Computed values

Compound, Symmetry, Case, Theory, Calculated min. direct gap [eV], lab value
GaNbC2, P63mc, "(10-10) surface, 5.9 Å film", PBEsol, 0.331, -
MgZnO2, R3m, "(11-20) surface, 9.7 Å film", HSE06@PBE, 3.712, "MgZnO2 (alloy, P63mc): band gap = 4.5 eV (film)"
WMoS4, Pm, -, LDA (VWN), 1.559, "Mo0.5W0.5S2 (alloy, P63/mmc): smallest direct gap = 1.86 eV (300 K, A exciton transition energy, exciton binding not added)"
trigonal ordered In0.5Ga0.5As0.5Sb0.5(11-20), P3m1, 4.3 Å slab, LDA, 1.327, -
Si2N2O, -, "(110) film, about 14 Å thick, with P for the outermost N", PBEsol+D3, 1.925, -
trigonal Ga2AlAs3(11-20), P3m1, 10.0 Å slab, optB86b-vdW, 1.185, -
triclinic MoTe4Br, P-1, -, rVV10, 0.710, -
wurtzite AlSb, P63mc, -, HSE06@PBE, 1.581, AlSb (F-43m): smallest direct gap = 2.21 eV (298 K)
monoclinic SnGe2STe2(010), Cm, 6.3 Å slab, LDA, 0.852, -
2H-silicon carbide(10-10), -, "hydrogen-terminated film, 13.3 Å thick", PBEsol, 2.831, "bulk SiC (cubic, F-43m): smallest direct gap = 6.0 eV (300 K)"
orthorhombic Ge5Si(100), Imm2, "hydrogen-terminated film, 8.1 Å thick", PW91, 1.230, -
rhombohedral GeSb2Se4, R3m, "nanosheet, 1-layer slab", r2SCAN, 0.505, -